| Compound | Symmetry | experiment | Functional | V/N [Å^3/atom] |
|---|---|---|---|---|
| Mg<sub>2</sub>SiO<sub>4</sub> | I-42d, tetragonal | Mg2SiO4 (Pnma): volume 10.37 Å³/atom (diffraction) | rigid-ion Morse (force field) | 11.6 |